Computed values

Within PBE, LuB$_{3}$O$_{6}$ (space group No. 9) is found to have a volume per atom of 9.1 Å^3/atom. molybdenum borocarbide (space group No. 63) (non-spin-polarized) was studied in r2SCAN, where its volume per atom equals 10.3 Å^3/atom. Within r2SCAN+D3, H$_{7}$P$_{3}$O$_{5}$Cl$_{2}$ (space group No. 1) is found to have a volume per atom of 13.9 Å^3/atom. Within r2SCAN, MoWCaO7 (space group P-1, no. 2) is found to have a volume per atom of 15.0 Å^3/atom. In the lab, SrZrO3 (Pnma) shows a volume of 13.79 Å³/atom (diffraction). orthorhombic strontium zirconate (space group No. 62) was studied in r2SCAN, where its volume per atom equals 13.9 Å^3/atom. Within r2SCAN, LiCuMnS$_{2}$ (space group No. 93) is found to have a volume per atom of 17.4 Å^3/atom. PbIn$_{2}$Te$_{4}$ (space group No. 164) was studied in r2SCAN+rVV10, where its volume per atom equals 37.0 Å^3/atom. When BP (F-43m) is measured, the volume is 11.68 Å³/atom (diffraction). boron phosphide (space group No. 186) was studied in PBE, where its volume per atom equals 11.8 Å^3/atom. ScRu$_{3}$B (space group No. 221) was studied in PBE, where its volume per atom equals 14.0 Å^3/atom. SnI$_{2}$F$_{2}$ (space group No. 12) was studied in r2SCAN+rVV10, where its volume per atom equals 27.5 Å^3/atom. Within r2SCAN, Cs$_{2}$NiSbAs (space group No. 40) is found to have a volume per atom of 35.2 Å^3/atom. Tl$_{4}$Mn$_{3}$Se$_{5}$ (space group No. 8) was studied in r2SCAN+rVV10, where its volume per atom equals 27.7 Å^3/atom.